Simulation summary

Si4C3Ge (No. 38), uniaxial [001] strain of +2% / LDA / mean atomic volume 12 Å3/atom
Al9Rh3Gd2 (No. 63) / PBE+U / magnetization M 0.0 Bohr magnetons per atom
Nb7TiN8 (No. 65) / WC / formation energy per atom -1.5 eV per atom
AgVO3 (Fd-3m), on the lattice of AgTaO3 / r²SCAN+D3(BJ) / theoretical lowest direct bandgap 1.222 eV
Al2Ba3Si2 (No. 71), (010) plane strained biaxially by +3% / PBE / N(E) within ~0.2 eV of E_F 0.463 states/eV per atom
RhMnAs (No. 189) / r²SCAN (remark: doubtful: two programs disagree under PBEsol) / formation energy per atom -0.5 eV per atom
ordered AlIn0.5Ga0.5O3 (No. 146), (0001) plane strained biaxially by +2% / PBE / a-axis length 5.171 Å / unit cell dimension c 13.33 Å / mass density 5.400 g/cm^3 / average nearest-neighbour interatomic distance 1.949 Å / distance from aluminum to the closest atom in its first coordination shell 1.910 Å / largest Al–ligand distance in the first coordination shell 2.035 Å
Mg4As2O9 (No. 147) / PBE / a-axis length 5.079 Å / unit cell dimension c 13.64 Å / mass density 4.261 g/cm^3 / average nearest-neighbour interatomic distance 1.897 Å / distance from arsenic to the closest atom in its first coordination shell 1.780 Å / largest As–ligand distance in the first coordination shell 1.960 Å
2H-SiC (No. 186), uniaxially strained by -3% along [1-100], zero transverse strain / HSE06@PBE / theoretical lowest direct bandgap 5.109 eV; vs experiment: unstrained SiC (3C, F-43m): smallest direct gap 6.0 eV (298 K)
NbLaBa2O6 (No. 12), (001) plane strained biaxially by +2% / PET-OMAD-S+D3(BJ) (machine-learned potential) / mean atomic volume 16 Å3/atom; vs experiment: unstrained NbLaBa2O6 (C2/m): volume 16.10 Å³/atom (diffraction)
Cd3SSeTe (No. 156) / Stillinger-Weber (force field) / lowest q = 0 optical phonon frequency ν_opt (minus sign if imaginary) 54.33 cm⁻¹
HfSnO4 (No. 113), uniaxial [110] strain of -1.5% / r²SCAN / average transverse strain 0.239 %
AlGa5N6 (No. 8) / BLYP+D3(BJ) / mean atomic volume 12 Å3/atom
cubic RuSe2 / GW (G₀W₀@PBE) (remark: doubtful: the gap is so narrow that the bands may be crossed or inverted) / theoretical lowest direct bandgap 0.305 eV
Ti2ZrN3 (No. 139), +2% (001) biaxial strain, out-of-plane dimension fixed / r²SCAN / N(E) within ~0.2 eV of E_F 0.402 states/eV per atom / strain-induced change in total energy 17.29 meV/atom / average of the two in-plane principal stresses (tension taken as positive) 12.42 GPa
In2AlSb3 (Imm2) / PBEsol / mean atomic volume 33 Å3/atom
Ti2ThO6 (No. 15), uniaxially strained by +1% along [010], zero transverse strain / r²SCAN+rVV10 / theoretical lowest direct bandgap 3.811 eV
Al2InScO6 (No. 8) / PBEsol / formation energy per atom -2.8 eV per atom
ZrTiSi2 (Pmn21), -2% biaxial strain in the (010) plane / PBE / a-axis length 3.655 Å / unit-cell edge length b 6.890 Å / unit cell dimension c 5.080 Å / mass density 5.069 g/cm^3 / average nearest-neighbour interatomic distance 2.515 Å / distance from zirconium to the closest atom in its first coordination shell 2.665 Å
SC16 GaAs (Pa-3) / LDA / mean atomic volume 20 Å3/atom; vs experiment: GaAs (F-43m): volume 22.59 Å³/atom (diffraction)
AgAsSe2 (R-3m) / PBEsol / theoretical band gap E_g 0.0 eV; vs experiment: AgAsSe2 (rocksalt (B1), Fm-3m): band gap 0.9 eV
AlB7N8 (Cmm2), -1.5% uniaxial strain along [100] / PBE+D3(BJ) / orientationally averaged effective hole mass (harmonic average) 1.262 m_e / strain-induced change in total energy 4.760 meV/atom / σ_uniaxial (tensile > 0) -10.69 GPa
Ni7IrSi8 (No. 8), (001) plane strained biaxially by +1% / PET-OMat-S (machine-learned potential) / mean atomic volume 13 Å3/atom
K2YAgBr6 (Fm-3m) / r²SCAN / a-axis length 11.15 Å / mass density 3.612 g/cm^3 / average nearest-neighbour interatomic distance 3.007 Å